formula, theory, G0W0 ionization potential of the most stable surface [eV], electron affinity from one-shot GW [eV], experiment
3R-tungsten disulfide (0001) surface, band alignment in G0W0 (on r²SCAN's bands), 5.80, 4.20, "WS2 (R3m): ionisation energy = 5.74 eV (film, 1 layer)"